1. monoclinic Cr₅S₈ in No. 12: r2SCAN+rVV10 average volume per atom 17.0 Å³/atom
2. hexagonal AlTe in No. 194: full matrix elements in PBEsol, on HSE06's bands hole mobility μ_h (full matrix elements) 190 cm² V⁻¹ s⁻¹
3. tetragonal Hg₂P₄SiSn in No. 82: an optimally tuned hybrid (PBE-based) tuned amount of Fock exchange in the short range 19.3 %, spread of the Wannier function used for tuning 3.67 Å²
4. orthorhombic Bi₂Ga₄O₉ in No. 18: r2SCAN (remark: without LO-TO splitting) maximum zone-center phonon frequency (no LO-TO splitting) 844 cm-1; vs experiment: Bi2Ga4O9 (Pbam): highest zone-centre phonon 851 cm⁻¹ (powder, FTIR absorption peak)